DFT results

PdFe2 (Immm, orthorhombic) by r²SCAN => magnetization M 2.08 μB/atom
double perovskite LiLa2TaO6, biaxial ε∥ = -2%, (001) plane by GGA-PBEsol (remark: doubtful) => directionally averaged hole effective mass (harmonic mean) 1.504 m_e
brannerite-type MnV2O6 (C2/m) by GGA-PBEsol => average volume per atom 10.8 Å^3/atom; vs experimental value: volume 11.39 Å³/atom (diffraction)
WMoSTe3 (P3m1), -1% biaxial strain in the (0001) plane by rev-vdW-DF2 => E_strained − E_unstrained 2.770 meV/atom, mean biaxial stress (tension positive) -1.855 GPa